Simulation summary

Q: What does the learned potential PET-OMat, at its own relaxed structure and not DFT's give for AlBaNi2 in Cmme?
A: The V0 (MLIP-relaxed structure) is 24.25 Å³ per atom, the formation energy ΔEf with structures relaxed and evaluated by a machine-learned interatomic potential is -0.345 eV atom⁻¹ and the machine-learned force field energy above the hull of competing phases at MLFF-optimised geometries is 48 meV per atom.

Task: estimate the the learned potential PET-MAD, at its own relaxed structure and not DFT's result for Mg4N4Ta in I-4.
Answer: V0 (MLIP-relaxed structure) 14.94 Å³ per atom, formation energy ΔEf with structures relaxed and evaluated by a machine-learned interatomic potential -0.953 eV atom⁻¹ and machine-learned force field energy above the hull of competing phases at MLFF-optimised geometries 196 meV per atom

Task: estimate the the learned potential PET-MAD, at its own relaxed structure and not DFT's result for OSrZn in P-3m1.
Answer: V0 (MLIP-relaxed structure) 23.43 Å³ per atom, formation energy ΔEf with structures relaxed and evaluated by a machine-learned interatomic potential -1.427 eV atom⁻¹ and machine-learned force field energy above the hull of competing phases at MLFF-optimised geometries 585 meV per atom

Q: What does the learned potential PET-MAD, at its own relaxed structure and not DFT's give for MgP2Pt in P2/m?
A: The V0 (MLIP-relaxed structure) is 17.92 Å³ per atom, the formation energy ΔEf with structures relaxed and evaluated by a machine-learned interatomic potential is -0.589 eV atom⁻¹ and the machine-learned force field energy above the hull of competing phases at MLFF-optimised geometries is 230 meV per atom.

Task: estimate the the learned potential PET-MAD, at its own relaxed structure and not DFT's result for PtP2 in Pnnm.
Answer: V0 (MLIP-relaxed structure) 16.07 Å³ per atom, formation energy ΔEf with structures relaxed and evaluated by a machine-learned interatomic potential -0.754 eV atom⁻¹ and machine-learned force field energy above the hull of competing phases at MLFF-optimised geometries 38 meV per atom
In the lab, PtP2 (Pa-3) shows a volume of 15.40 Å³/atom (diffraction).

Q: What does the learned potential PET-MAD, at its own relaxed structure and not DFT's give for BaCu3 in R-3m?
A: The V0 (MLIP-relaxed structure) is 21.23 Å³ per atom, the formation energy ΔEf with structures relaxed and evaluated by a machine-learned interatomic potential is -0.039 eV atom⁻¹ and the machine-learned force field energy above the hull of competing phases at MLFF-optimised geometries is -3 meV per atom.

Q: What does the learned potential PET-MAD, at its own relaxed structure and not DFT's give for Ca2Se4Zr in Pbam?
A: The V0 (MLIP-relaxed structure) is 26.09 Å³ per atom, the formation energy ΔEf with structures relaxed and evaluated by a machine-learned interatomic potential is -1.956 eV atom⁻¹ and the machine-learned force field energy above the hull of competing phases at MLFF-optimised geometries is 48 meV per atom.

Task: estimate the the learned potential PET-OMATPES, at its own relaxed structure and not DFT's result for V8Fe3Ir4 in P42/mnm.
Answer: V0 (MLIP-relaxed structure) 13.49 Å³ per atom, formation energy ΔEf with structures relaxed and evaluated by a machine-learned interatomic potential -0.341 eV atom⁻¹ and machine-learned force field energy above the hull of competing phases at MLFF-optimised geometries 114 meV per atom